compound & space group & system & experiment & functional & remark & result \\
\hline
Al3PAsSb & Imm2 & on the lattice of Ga3PAsSb & - & r2SCAN & - & shear modulus (Hill average) 42.00 GPa; Young's modulus (Hill average) 106.4 GPa; Poisson's ratio (Hill average) 0.267; longitudinal speed of sound in a polycrystal 6.061 km/s; transverse speed of sound in a polycrystal 3.420 km/s \\
Cr2AlNbS6 & R3, #146 & - & - & HSE06 & - & magnetic moment 0.40 μB/atom \\
TiO$_{2}$ & P4$_{2}$/mnm, #136 & on the lattice of SnO2 & unstrained TiO2 (rutile, P42/mnm): Young's modulus 283 GPa (ceramic); unstrained TiO2 (tetragonal): shear modulus 113 GPa (polycrystal, 293 K) & PET-MAD-S 1.6 (machine-learned potential) & - & shear modulus (Hill average) 87.52 GPa; Young's modulus (Hill average) 209.3 GPa; elastic constant C11 170.4 GPa; elastic constant C12 41.78 GPa; elastic constant C13 100.3 GPa; elastic constant C33 282.5 GPa \\
Nb2AsP & Cm & -1.5% uniaxial strain along [100] & - & r2SCAN & - & theoretical band gap 0.00 eV \\
KLaTi$_{2}$O$_{6}$ & Amm2, #38 & +3% uniaxial strain along [100], other dimensions held & - & PBEsol & - & energy relative to the unstrained cell 9.982 meV/atom; uniaxial stress, positive in tension 8.982 GPa \\
NaCl-type SrTe & - & -1.5% biaxial strain in the (001) plane & - & PBEsol & doubtful & electron effective mass 0.33 m_e \\
LaNiO$_{3}$ & R-3c, #167 & - & volume 11.25 Å³/atom (diffraction) & MACE-MPA-0 (machine-learned potential) & - & volume 11.9 Å³/atom \\
VNbO4 & P21 & spins alternating (001) planes & - & PBE & - & magnetic moment 0.00 μB/atom \\